First-principles data

At the TM level, C6H6N2O5 (P21/c) shows a calculated minimum direct energy gap of 2.426 eV.
At the r2SCAN+D3(BJ) level, Ga2TeSe (P63mc) (+1.6% biaxial strain in the (0001) plane) shows a calculated minimum direct energy gap of 0.671 eV. Experimentally, GaTe0.5Se0.5 (alloy, monoclinic, C2/m) has a band gap of 1.8 eV (nanostructure, photoluminescence).
According to WC, B2PAs (I-42d) has a calculated minimum direct energy gap of 1.283 eV.
According to rVV10, C4H6Cl10Ge4 (P-1) has a calculated minimum direct energy gap of 3.442 eV.